{"compound": "Hf5Sc3YGe8Se24", "space_group": "#8", "method": "DFT-r2SCAN", "bulk modulus [GPa]": 30}
{"compound": "scheelite HoAsO4", "method": "r²SCAN+rVV10", "remark": "4f moments left out", "net moment [μB per atom]": 0.0}
{"compound": "NiMgSiO4", "space_group": "#91", "method": "r²SCAN+U", "net moment [μB per atom]": 0.0}
{"compound": "TiZn4Ge2SiN8", "space_group": "#3", "system": "gap: HSE06, wavelength: 589, thickness: 500", "method": "r²SCAN with independent particles and HSE06's gap, at long wavelengths", "long-wave refractive index by independent particles": 2.32, "long-wave birefringence by independent particles": 0.029}
{"compound": "Sr7Si21N32", "space_group": "#6", "method": "DFT-r2SCAN", "Young's modulus [GPa]": 254}
{"compound": "FeAgCl3", "space_group": "#148", "method": "DFT-r2SCAN", "volume [Å³ per atom]": 22}
{"compound": "GaAgP2S6", "space_group": "#4", "method": "r²SCAN+rVV10", "density [g/cm³]": 3.49, "energy above competing phases [meV/atom]": 19, "cohesive energy [eV/atom]": 3.57}
{"compound": "VSrTlO5", "space_group": "#15", "system": "neutral O monovacancy (v_O), O-rich", "method": "DFT-r2SCAN", "defect formation energy [eV]": 1.0}
{"compound": "SrLi2O2", "space_group": "#164", "method": "DFT-HSE06", "computed least direct gap [eV]": 5.97, "computed band gap with spin-orbit coupling [eV]": 5.79, "density [g/cm³]": 3.72, "energy above competing phases [meV/atom]": 71}
{"compound": "ordered Ga0.5Al1.5O3", "space_group": "#148", "method": "DFT-r2SCAN", "energy of formation [eV per atom]": -2.9}
{"compound": "Th3Y4Te12", "space_group": "#8", "method": "r²SCAN+D4", "volume [Å³ per atom]": 37}
{"compound": "Re6Hf2Y", "space_group": "#141", "system": "(1 0 1) surface", "method": "DFT-r2SCAN", "surface energy [J/m²]": 2.8}
{"compound": "SrNdGaO4", "space_group": "Aem2", "system": "Hf on Ga's site", "method": "the study of a defect in HSE06 (with r²SCAN's lattice and size correction)", "remark": "4f levels left out", "defect's donor level by HSE06, below the conduction-band bottom [eV]": 0.09, "defect's acceptor level by HSE06, above the valence-band top [eV]": 5.30, "defect's deepest level by HSE06, from the nearer band edge [eV]": 0.09}
{"compound": "As4S29", "space_group": "#1", "method": "r²SCAN+rVV10", "volume [Å³ per atom]": 27}
{"compound": "L10 CuAu", "space_group": "P4/mmm", "method": "DFT-r2SCAN", "bulk modulus [GPa]": 158, "experimental value": "CuAu (alloy, Fm-3m): bulk modulus = 163 GPa ((C11+2C12)/3 from measured elastic constants)"}
{"compound": "MoTa2S6", "space_group": "#193", "method": "DFT-r2SCAN", "bulk modulus [GPa]": 41}
{"compound": "Th2Sc3CsSe6", "space_group": "#166", "method": "DFT-r2SCAN", "shear modulus [GPa]": 37, "Young's modulus [GPa]": 95}
{"compound": "SnGeO4", "space_group": "Cmmm", "method": "DFT-HSE06", "computed least direct gap [eV]": 2.97, "computed band gap with spin-orbit coupling [eV]": 2.97}
{"compound": "GaZn9Mg2Se12", "space_group": "#6", "method": "r²SCANh", "volume [Å³ per atom]": 24}
{"compound": "CrInO3", "space_group": "#14", "method": "r²SCAN+U", "computed least direct gap [eV]": 2.30}
{"compound": "Zn3Sr3Te2O12", "space_group": "#230", "method": "r²SCAN+U, scaled to measurement", "energy of Mn²⁺'s emission from r2SCAN+U [eV]": 2.38}
{"compound": "Al2ZnGeP4", "space_group": "#82", "method": "DFT-r2SCAN", "energy of formation [eV per atom]": -0.5}
{"compound": "Hf3Ti12WO32", "space_group": "P1", "method": "DFT-HSE06", "largest atomic moment [μB]": 0.62, "magnetisation [T]": 0.00}
{"compound": "AuAc2Rb3S4", "space_group": "#11", "method": "DFT-r2SCAN", "volume [Å³ per atom]": 35}